Simulation summary

- Zn2As3I in C2/c, -1.5% uniaxial strain along [010]: PBE+D3 theoretical smallest direct gap 1.216 eV
- ZnSiN2 in P3m1: B3LYP theoretical smallest direct gap 2.486 eV
- O5SiW in I4mm, No. 107, P = 5 GPa: HSE06@PBE theoretical smallest direct gap 3.668 eV
- AlB3N4 in C2/m, No. 12: LDA theoretical smallest direct gap 2.737 eV
- sulvanite-type Cu3TaS4 in P-43m, on the lattice of Cu3TaSe4: HSE06 theoretical smallest direct gap 3.491 eV
- orthorhombic GeN2Zn, +3% shear deformation between [001] and [010]: HSE06@PBE theoretical smallest direct gap 3.248 eV; vs lab value: unstrained GeN2Zn (Pna21): band gap = 3.2 eV
- Ge7Si5 in Cm: optB88-vdW theoretical smallest direct gap 0.168 eV
- Al2PAs in R3m: WC theoretical smallest direct gap 2.169 eV
- BaBiLi in P-6m2, No. 187: GW (G0W0@LDA) theoretical smallest direct gap 0.676 eV
- Al4As3P in P-43m, No. 215, +1% uniaxial deformation along [001]: GW (G0W0@PBE) theoretical smallest direct gap 1.851 eV
- CdHgTe2 in P-4m2, No. 115, P = 1 GPa: PBE (remark: doubtful: the gap is so narrow that the bands may be crossed or inverted) theoretical smallest direct gap 0.018 eV
- GaIn3P4 in Amm2, No. 38, +2.25% shear deformation between [100] and [010]: HSE06@PBE theoretical smallest direct gap 1.298 eV; vs lab value: In0.75Ga0.25P (P63mc): band gap = 1.6 eV (nanostructure, 10 K, photoluminescence assigned to band-to-band emission)